DFT results

compound; space group; system; functional; remark; result; experimental value
InMn2Hf3; Cmmm; on the lattice of Hf3Ti2In; MACE-MPA-0 (machine-learned potential); without LO-TO splitting; highest phonon wavenumber at q = 0 (without LO–TO splitting) 149 cm^-1; -
ordered In0.5Al0.5P0.375As0.625; Cm; -; MACE-MPA-0 (machine-learned potential); -; θD from elastic constants 300.6 K; -
La2O3; R-3c; -; PET-OMAD-S (machine-learned potential); without LO-TO splitting; highest phonon wavenumber at q = 0 (without LO–TO splitting) 470 cm^-1; La2O3 (P-3m1): highest zone-centre phonon 408 cm⁻¹ (single crystal, Raman spectroscopy)
alpha-Li2O; -; +2.4% biaxial strain in the (110) plane; DFT (PBEsol); -; volume 8.3 Å^3/atom; unstrained Li2O (Fm-3m): volume 8.18 Å³/atom (diffraction)
PtYGe3; I4mm; -; r2SCAN-L; -; heat of formation -0.51 eV atom⁻¹; -
Ga2Ti4VTa; I4/mmm; -1% biaxial strain in the (001) plane; r2SCAN meta-GGA; -; magnetic moment per atom 0.28 Bohr magnetons per atom; -
B3N2P; I-4m2; -0.8% uniaxial strain along [110]; r2SCAN meta-GGA; -; average strain perpendicular to the loading direction 0.142 %; -
NiYB2; Amm2; +1.5% uniaxial strain along [100]; SCAN+rVV10; -; volume 13.6 Å^3/atom; -